Simulation summary

DFT (r2SCAN) run on Na3GaB4O9 in P21/m finished: rms atomic displacement of sodium per Cartesian direction at 298 K = 0.116 angstrom, rms atomic displacement of gallium per Cartesian direction at 298 K = 0.076 angstrom, rms atomic displacement of boron per Cartesian direction at 298 K = 0.081 angstrom, rms atomic displacement of oxygen per Cartesian direction at 298 K = 0.090 angstrom
DFT (r2SCAN) run on Cu2MoO5 in C2/m finished: F_vib(50 K) = 65 meV per atom, F_vib(100 K) = 63 meV per atom, F_vib(200 K) = 51 meV per atom, F_vib(298 K) = 31 meV per atom, F_vib(600 K) = -65 meV per atom, F_vib(1000 K) = -247 meV per atom
HSE06 + spin-orbit coupling run on cubic BaPtAs, electron transport finished: peak τ-scaled power factor σS²/τ at room temperature = 3.9 ×10¹⁰ W/(m K² s), peak τ-scaled power factor σS²/τ at 600 K = 7.1 ×10¹⁰ W/(m K² s), peak τ-scaled power factor σS²/τ at 900 K = 7.8 ×10¹⁰ W/(m K² s)
DFT (r2SCAN) run on Cu2HgSiTe2S2 in #5 finished: static dielectric constant = 15.4
r2SCAN+U run on chromium(II) orthophosphate in #14, for T = 600 K finished: lattice thermal conductivity κ_L in the a direction = 2.8 W/m-K, lattice thermal conductivity along [010] = 2.9 W/m-K, lattice part of the thermal conductivity along c = 3.3 W/m-K
DFT (r2SCAN) run on scandium orthoarsenate in #63, for T = 600 K finished: cubic anharmonic force as a percentage of the harmonic force at classical thermal displacements = 21, four-phonon percentage of the total scattering rate of heat-carrying phonons = 9, coherences' conductivity κ_C as a percentage of total lattice thermal conductivity = 12
r2SCAN+rVV10 run on TeSO5 in #2 finished: atomic volume = 13.3 Å^3/atom
r2SCAN + spin-orbit coupling run on barium silver fluoride (BaAgF5) in #2 (remark: The undoped crystal's own electrons and holes change the coefficient by 10 μV/K or more up to 10¹⁸ per cm³ at 900 K, and the second set's often at heavier doping and lower temperature too. Those values hang on the gap, and on giving electrons and holes the same relaxation time. r2SCAN usually makes a gap too narrow. HSE06 gives these bands a gap of 2.98 eV) finished: S_undoped(900 K) = 573 μV/K
DFT (r2SCAN) run on proustite (silver orthothioarsenite) (remark: without LO-TO splitting) finished: highest optical phonon frequency at Γ = 363 cm^-1 [experimental value: highest zone-centre phonon = 364 cm⁻¹ (powder, 77 K, infrared absorption)]
DFT (r2SCAN) run on CaTi4N6 in Cmcm finished: strongest IR peak position = 259 cm^-1, intensity of the strongest IR band = 9321 km/mol, combined IR intensity of all vibrational modes = 33905 km/mol, maximum polar LO phonon wavenumber = 904 cm^-1
r2SCAN+rVV10 run on Ba3Sb2P in #189 finished: rms atomic displacement of barium per Cartesian direction at 0 K = 0.041 angstrom, rms atomic displacement of antimony per Cartesian direction at 0 K = 0.043 angstrom, rms atomic displacement of phosphorus per Cartesian direction at 0 K = 0.058 angstrom
DFT-PBEsol run on cobalt germanide (Co5Ge) in #65 finished: ρ (I ∥ a) at room temperature = 15 μΩ cm, ρ (I ∥ b) at room temperature = 18 μΩ cm, resistivity parallel to c at room temperature = 11 μΩ cm
r2SCAN + spin-orbit coupling run on Ag2Ga2Te3S in #5, free holes (remark: The undoped crystal's own electrons and holes change the coefficient by 10 μV/K or more up to 10¹⁸ per cm³ at 900 K, and the second set's often at heavier doping and lower temperature too. Those values hang on the gap, and on giving electrons and holes the same relaxation time. r2SCAN usually makes a gap too narrow. HSE06 gives these bands a gap of 1.32 eV) finished: Seebeck coefficient α for a doping density of 1e+18/cm³ at room temperature = 394 μV/K, Seebeck coefficient α for a doping density of 1e+19/cm³ at room temperature = 215 μV/K, Seebeck coefficient α for a doping density of 1e+20/cm³ at room temperature = 104 μV/K, Seebeck coefficient α for a doping density of 1e+21/cm³ at room temperature = 51 μV/K
r2SCAN+rVV10 run on AuAsS in Pca21, at 300 K finished: cubic anharmonic force as a percentage of the harmonic force at classical thermal displacements = 16, four-phonon percentage of the total scattering rate of heat-carrying phonons = 12, coherences' conductivity κ_C as a percentage of total lattice thermal conductivity = 0.00
r2SCAN+rVV10 run on AsSeS in #4 finished: atomic volume = 26.7 Å^3/atom
DFT (r2SCAN) run on NaSO2 in #13 finished: static dielectric constant = 6.1
r2SCAN+rVV10 run on RbLaSeS in R3m, at 600 K finished: phonon thermal conductivity in the a direction inside one 100 nm grain = 1.5 W/m-K, lattice thermal conductivity along the b axis within a single 100 nm grain = 1.5 W/m-K, grain-interior phonon thermal conductivity parallel to c at 100 nm grain size = 0.72 W/m-K
r2SCAN+rVV10 run on beta-technetium(III) chloride, for T = 300 K finished: cubic anharmonic force as a percentage of the harmonic force at classical thermal displacements = 16, four-phonon percentage of the total scattering rate of heat-carrying phonons = 6, coherences' conductivity κ_C as a percentage of total lattice thermal conductivity = 1
DFT (r2SCAN) run on YB4 in P4/mbm, at 300 K finished: frequency below which phonons contribute 50% of κ_L = 89 cm^-1, frequency below which phonons contribute 90% of κ_L = 363 cm^-1
r2SCAN+rVV10 run on C6H12MnN8O4 in P-1 (remark: without LO-TO splitting) finished: highest optical phonon frequency at Γ = 3294 cm^-1
DFT (r2SCAN) run on NaCe3GeS7 in #173, for T = 300 K finished: κ_lat = 1.9 W/m-K, isotope-pure lattice thermal conductivity (LTC) = 2.0 W/m-K, phonon thermal conductivity κ_ph in grains of size 100 nm = 1.3 W/m-K, thermal diffusivity of the lattice = 1.2 mm²/s, C_V = 1.68 MJ/(m³ K), specific-heat-weighted anharmonic phonon linewidth in percent of frequency = 1.9
HSE06 + spin-orbit coupling run on lead tin telluride (PbSnTe2) in #166 finished: undoped thermopower S at room temperature with relaxation time inversely proportional to the DOS = 1 μV/K, undoped thermopower S at 600 K with relaxation time inversely proportional to the DOS = -8 μV/K, undoped thermopower S at 900 K with relaxation time inversely proportional to the DOS = -13 μV/K
r2SCAN+rVV10 run on cesium nickel sulfide (Cs2Ni3S4) in #194, for T = 300 K finished: frequency below which phonons contribute 50% of κ_L = 45 cm^-1, frequency below which phonons contribute 90% of κ_L = 165 cm^-1
DFT (r2SCAN) run on KRhF6 in R-3 finished: rms atomic displacement of potassium per Cartesian direction at 298 K = 0.178 angstrom, rms atomic displacement of rhodium per Cartesian direction at 298 K = 0.134 angstrom, rms atomic displacement of fluorine per Cartesian direction at 298 K = 0.184 angstrom
DFT (r2SCAN) run on InAlTeO6 in #163 finished: static dielectric constant = 10.5
r2SCAN+rVV10 run on bismuth fluoride (BiF4) in #139 finished: theoretical VBM–CBM gap = 1.49 eV
r2SCAN+U and HSE06 run on bismuth indium chromium oxide (Bi2InCrO6) in #14 finished: strongest IR peak position = 390 cm^-1, intensity of the strongest IR band = 1651 km/mol, combined IR intensity of all vibrational modes = 10367 km/mol, maximum polar LO phonon wavenumber = 621 cm^-1
r2SCAN + spin-orbit coupling run on zinc indium aluminum selenide (ZnInAlSe4) in #82, free holes finished: Seebeck coefficient α for a doping density of 1e+18/cm³ at 600 K = 656 μV/K, Seebeck coefficient α for a doping density of 1e+19/cm³ at 600 K = 460 μV/K, Seebeck coefficient α for a doping density of 1e+20/cm³ at 600 K = 276 μV/K, Seebeck coefficient α for a doping density of 1e+21/cm³ at 600 K = 132 μV/K
r2SCAN+rVV10 run on ZrSnSeS3 in Pmn21 finished: average on-site harmonic force constant for zirconium = 142 N/m, average on-site harmonic force constant for tin = 155 N/m, average on-site harmonic force constant for selenium = 116 N/m, average on-site harmonic force constant for sulfur = 113 N/m
DFT (r2SCAN) run on zinc ruthenium oxide (ZnRuO4) in #13, for T = 600 K finished: frequency below which phonons contribute 50% of κ_L = 79 cm^-1, frequency below which phonons contribute 90% of κ_L = 278 cm^-1
hybrid DFT (HSE06) run on tin(II) oxide carbodiimide in #56 finished: electronic dielectric constant = 5.44, refractive index = 2.33, birefringence magnitude = 0.254, normal-incidence reflectivity from ε_∞ = 0.160, electronic part of the polarisability (α_el) = 14.6 Å³ per formula unit
DFT (r2SCAN) run on lanthanum bismuth oxide (La4Bi2O9) in #1 finished: average on-site harmonic force constant for lanthanum = 200 N/m, average on-site harmonic force constant for bismuth = 237 N/m, average on-site harmonic force constant for oxygen = 125 N/m